DFT results

According to HSE06 hybrid DFT, a neutral Ni-on-Mg antisite in MgRuNiGa (space group F-43m) (32-atom cell) has an average DOS within approximately ±0.4 eV of the Fermi level of 0.324 states/eV per atom.
At the DFT-LDA level, the (0001) V4Mo surface (space group R-3m) (thickness t = 4.3 Å) shows a calculated E_gap of 0.00 eV.
At the r2SCAN+rVV10 level, the (010) GaAlS2Se surface (space group Cm) (thickness t = 5.6 Å) (remark: doubtful: the cells may differ in a second way, such as a distortion that only some of them made, so their differences needn't come from the stated change) shows a γ_surf of 0.66 J m⁻².
At the LAK level, Ca6TiO8 (space group Fm-3m) (remark: doubtful: it includes the strain energy of another functional's geometry) shows an E_f of -3.32 eV atom⁻¹.
At the DFT-LDA level, Sr-site Ba (8-fold site) in Sr3PdP4 (space group Immm) (site fraction 1/12) shows an average DOS within approximately ±0.4 eV of the Fermi level of 0.326 states/eV per atom.
According to r2SCAN+rVV10, Br-site Se in PdBr2 (space group P42/mnm) (with 6.25% selenium) (remark: doubtful: it relaxed to a cell whose proportions differ from the given one's by over 8%) has an average DOS within approximately ±0.4 eV of the Fermi level of 0.390 states/eV per atom.
At the r2SCAN meta-GGA level, Hg substituting for Tl in TlPdF3 (space group Pm-3m) (1 in 8) shows an a-axis lattice constant of 4.255 angstrom, an average bond length at the dopant site (12 nearest neighbors) of 3.133 angstrom and a relative variation of the volume per atom of -1.248 %.
According to MACE-MPA-0 (machine-learned potential), PdAu2Sn4 (space group C2/m) has a modulus of rigidity (Hill average) of 14.54 GPa, a Young's modulus (Voigt–Reuss–Hill average) of 40.45 GPa, a Poisson's ratio νH in the Hill approximation of 0.391, a longitudinal sound speed in the polycrystalline material of 2.898 km s⁻¹, a polycrystalline shear wave velocity of 1.225 km s⁻¹ and a Debye temperature ΘD from the average sound velocity of 143.2 K.
According to r2SCAN+D3(BJ)-ATM, the (110) Ba8Au2P surface (space group C2/m) (thickness t = 15.9 Å) (remark: doubtful: it includes the strain energy of another functional's geometry) has a γ_surf of 0.44 J m⁻².
At the DFT (PBEsol) level, CrSi4P4 (space group P1) shows an average DOS within approximately ±0.4 eV of the Fermi level of 0.225 states/eV per atom and a largest single-site spin moment (m_max) of 1.792 Bohr magnetons.
At the r2SCAN meta-GGA level, a sheet of Sn2S3Se shows an a-axis lattice constant of 7.422 angstrom, a lattice parameter b of 12.86 angstrom and a height difference Δz between the highest and lowest atoms of 3.231 angstrom.
At the r2SCAN+D4 level, Ga2Se5 (space group C2/m) shows a volume of 25.1 A^3/atom.
According to r2SCAN+rVV10, In2SiS2Se (space group P-1) has a volume of 25.8 A^3/atom.
At the DFT-LDA level, a (001) film of AuIn (about 13 Å thick) shows an E_vac − EF of 4.70 eV.
According to PET-OMat-S+D3(BJ) (machine-learned potential), Hg-site Al (site 2 of 2) in CuHgSeBr (space group Pmma) (site fraction 1/8) has a substitutional energy of -0.67 eV.
At the HSE06 hybrid DFT level, S substituting for N in MnCN2 (space group R-3m) (1 in 16) shows a calculated max. energy gap near EF of 2.584 eV and a calculated energy gap between occupied and unoccupied states of 0.000 eV. In the lab, undoped MnCN2 (R-3m) shows a band gap of 3.4 eV (powder, 295 K, N K-edge X-ray emission and absorption).